{"formula": "Pd23HgSb12Te12", "sg": "R3", "xc": "r²SCAN", "bulk modulus B [GPa]": 104}
{"formula": "BaInF5", "sg": "P21/c", "xc": "r²SCAN", "bulk modulus B [GPa]": 47}
{"formula": "TlBi3O4Cl2", "sg": "P4/mmm", "xc": "r2SCAN+rVV10", "bulk modulus B [GPa]": 60}
{"formula": "La4Sb3", "sg": "I-43d", "xc": "r²SCAN", "bulk modulus B [GPa]": 58}
{"formula": "CuNbO3", "sg": "C2", "xc": "r²SCAN", "bulk modulus B [GPa]": 101}
{"formula": "TaV2C", "sg": "Cm", "xc": "r²SCAN", "bulk modulus B [GPa]": 179}
{"formula": "Sr2MnZn2As2O2", "sg": "I4/mmm", "xc": "r²SCAN", "bulk modulus B [GPa]": 73}
{"formula": "MgCd2Se2S", "sg": "Imm2", "xc": "r2SCAN+rVV10", "bulk modulus B [GPa]": 55}
{"formula": "La8Ga2Ti2O19", "sg": "P-1", "xc": "r²SCAN", "bulk modulus B [GPa]": 112}
{"formula": "La2Y3Ru2", "sg": "C2/m", "xc": "r²SCAN", "bulk modulus B [GPa]": 47}
{"formula": "CaMg14FeSi8O32", "sg": "P-1", "xc": "r2SCAN+U", "bulk modulus B [GPa]": 130}
{"formula": "Li2Ni3AlO6", "sg": "C2", "xc": "r²SCAN", "bulk modulus B [GPa]": 167}
{"formula": "Tb2CoAl4Ge2", "sg": "I4/mmm", "xc": "r²SCAN", "bulk modulus B [GPa]": 99}
{"formula": "C4H6O2N4", "sg": "Cmcm", "xc": "r2SCAN+rVV10", "bulk modulus B [GPa]": 21}
{"formula": "Hf2In", "sg": "I4/mcm", "xc": "r2SCAN+rVV10", "bulk modulus B [GPa]": 115}
{"formula": "V3Fe4Ga", "sg": "R-3m", "xc": "r²SCAN", "bulk modulus B [GPa]": 131}
{"formula": "Sr2IrO5", "sg": "Pnma", "xc": "r²SCAN", "bulk modulus B [GPa]": 100}
{"formula": "Li2Mg2Si4O11", "sg": "P-1", "xc": "r²SCAN", "bulk modulus B [GPa]": 82}
{"formula": "pyrite-type GeN2", "xc": "r²SCAN", "bulk modulus B [GPa]": 274, "observed": "bulk modulus = 284 GPa"}
{"formula": "Sc7Ir2S2", "sg": "Imm2", "xc": "r2SCAN+rVV10", "bulk modulus B [GPa]": 101}
{"formula": "Hf7As4", "sg": "C2/m", "xc": "r²SCAN", "bulk modulus B [GPa]": 145}
{"formula": "Re3Pd", "sg": "P63/mmc", "xc": "r²SCAN", "bulk modulus B [GPa]": 326}
{"formula": "claudetite I (arsenic trioxide)", "xc": "r2SCAN+rVV10", "bulk modulus B [GPa]": 22, "observed": "bulk modulus = 21 GPa (synchrotron powder diffraction in helium to 30 GPa)"}
{"formula": "Fe6BP", "sg": "C2", "xc": "r²SCAN", "bulk modulus B [GPa]": 184}